| Compound | Space group | Method | Elastic stiffness coefficient c33 [GPa] | Elastic stiffness coefficient c44 [GPa] | Elastic stiffness coefficient c66 [GPa] | experiment |
|---|---|---|---|---|---|---|
| mullite-type BiMn2O5 | - | BLYP | 239 | 68.0 | 62.6 | - |
| 312 MAX phase Ti3GeC2 | - | r2SCAN meta-GGA | 351 | 139 | 140 | - |
| rocksalt europium telluride | - | GGA-PBEsol | 109 | 15.9 | 15.9 | C44 16.3 GPa (single crystal, 77.6 K, ultrasonic velocities) |
| β-silver iodide | - | HSEsol | 44.8 | 5.2 | 6.1 | C33 35.4 GPa (wurtzite, 298 K), C44 3.73 GPa (β, single crystal, 298 K, constant electric field), C66 3.99 GPa (wurtzite, 298 K) |
| orthorhombic aluminum tungstate | - | BEEF-vdW | 128 | 47.8 | 32.4 | - |
| Nb4AlC3 MAX phase | - | revPBE+D3 | 378 | 188 | 162 | - |
| monoclinic Cu2GeS3 | Cc | r²SCANh | 146 | 31.9 | 42.1 | - |
| hexagonal cadmium sulfide | - | PBE0 | 93.9 | 16.2 | 17.9 | C33 94.4 GPa (greenockite, single crystal, 298 K), C44 15 GPa (wurtzite, 300 K), C66 16.3 GPa (wurtzite, single crystal) |
| γ-tin nitride | - | revPBE+D3 | 254 | 128 | 128 | - |
| MgAgAs-type ErPdSb | - | r²SCAN+rVV10 | 166 | 55.6 | 55.6 | - |
| fcc strontium | - | LAK | 14.9 | 8.2 | 8.2 | C44 9.9 GPa (from measured phonon spectra) |
| MgAgAs-type hafnium nickel tin | - | vdW-DF2 | 191 | 61.2 | 61.2 | - |
| cubic europium hexaboride | Pm-3m | GGA-PBE | 436 | 63.6 | 63.6 | C44 60 GPa (single crystal, 200 K, ultrasonic) |
| wulfenite (PbMoO4) | I41/a | B3LYP | 87.7 | 23.1 | 30.2 | C33 92 GPa (ultrasound velocities), C44 26.7 GPa (experiment of Coquin 1971), C66 34.8 GPa (single crystal) |
| rhombohedral Na2Mg(CO3)2 | R-3 | HSEsol | 105 | 24.1 | 69.0 | - |
| CsCl-type TmCd | Pm-3m | RPBE | 72.5 | 42.5 | 42.5 | - |